DFT results

Compound, Symmetry, Case, Functional, Remark, E_form [eV per atom], experimental value
triclinic CdRbSbBr5Cl, "P1, triclinic", -, DFT (LDA), doubtful: it includes the strain energy of another functional's geometry, -1.23, -
monoclinic Mo2Br7Cl, "Cm, monoclinic", -, rVV10, -, -0.87, -
orthorhombic AlPd3Ni3Ti5, "Imm2, orthorhombic", -, PET-OMat-S (machine-learned potential), -, -0.49, -
rhombohedral Zn6CuPtBa2, "R-3m, rhombohedral", -, DFT (r2SCAN), -, -0.34, -
tetragonal Al3PtFe2, "P4/mmm, tetragonal", -, DFT (r2SCAN), doubtful: it includes the strain energy of another functional's geometry, -0.47, -
tetragonal ZnRhSr, "P4/nmm, tetragonal", -, PET-OMAD-S (machine-learned potential), -, -0.34, -
monoclinic Ti2Zr2Se5S3, "Cm, monoclinic", -, r2SCAN+D3(BJ), -, -1.53, -
triclinic Sn2Hg3Cs2S8, "P-1, triclinic", -, optB88-vdW, -, -0.66, -
vacancy-ordered double perovskite Cs2HfBr6, Fm-3m, -, PET-OMAD-S (machine-learned potential), -, -1.82, formation enthalpy = -1793 kJ/mol (298 K)
Ni3Al, Pmmn, -, MS-PBEl, doubtful: it includes the strain energy of another functional's geometry, -0.41, "Ni3Al (L1_2, Pm-3m): formation enthalpy = -36.6 kcal/mol"
TiPtS3Te, P3m1, -, HSE06+D3(BJ), doubtful: it includes the strain energy of another functional's geometry, -0.90, -
tetragonal CrTi2Si2, "P4/mbm, tetragonal", -, DFT (r2SCAN), -, -0.60, -
monoclinic PtSn2Se2S4, "Cm, monoclinic", -, vdW-DF-cx, doubtful: it includes the strain energy of another functional's geometry, -0.47, -
tetragonal Bi3Hf4Sc4As, "I4mm, tetragonal", -, DFT-PBEsol, -, -0.55, -
orthorhombic GaInS3, "Cmc21, orthorhombic", -, SevenNet-l3i5+D3(BJ) (machine-learned potential), -, -0.73, -
triclinic SbAlTe3, "P-1, triclinic", -, DFT-PBEsol, -, -0.14, -
Na5LiO6, R32, -, OFR2, -, -1.10, -
tetragonal Rh2SrSiGe, "P4/nmm, tetragonal", -, optB86b-vdW, doubtful: it includes the strain energy of another functional's geometry, -0.78, -
Sr2AsCl, R-3m, -, hybrid DFT (HSE06), -, -1.83, -
CuB2C8N8, -, two-dimensional (2D) nanosheet, optPBE-vdW, doubtful: it includes the strain energy of another functional's geometry, 0.30, -
monoclinic MnSbTe, "P21/c, monoclinic", -, BEEF-vdW, doubtful: it includes the strain energy of another functional's geometry, -0.02, -
CuSbTe, Pnma, -, DFT (r2SCAN), -, -0.08, -
trigonal Ca7Ba2, "P-31m, trigonal", -, DFT (r2SCAN), -, 0.04, -
triclinic AuPtLa2Ge4, "P-1, triclinic", -, PET-MAD-S 1.6 (machine-learned potential), -, -0.83, -
tetragonal PbYb, "P4/mmm, tetragonal", -, DFT (r2SCAN), doubtful, -0.65, "formation enthalpy = -130 kJ/mol (300 K, direct synthesis calorimetry)"
monoclinic In8Ag4La, "C2/m, monoclinic", -, BEEF-vdW, doubtful: it includes the strain energy of another functional's geometry, -0.08, -
SnGeSiC7, Cm, -, DFT-PBEsol, -, 0.70, -
monoclinic Sr3BaN2FBr, "P2/m, monoclinic", -, SevenNet-0+D3(BJ) (machine-learned potential), -, -1.71, -
monoclinic TaZr2Se6, "C2/m, monoclinic", -, DFT (r2SCAN), doubtful: it includes the strain energy of another functional's geometry, -1.32, -
tetragonal Cu2RuTa, "I4/mmm, tetragonal", -, DFT (r2SCAN), -, -0.11, -
Lu4As2SbBi, P2/m, -, hybrid DFT (HSE06), doubtful: it includes the strain energy of another functional's geometry, -1.36, -
tetragonal Al2S3, "I41md, tetragonal", -, DFT-PBEsol, -, -1.04, "Al2S3 (P61): formation enthalpy = -172.9 kcal/mol (298 K, combustion microbomb calorimetry)"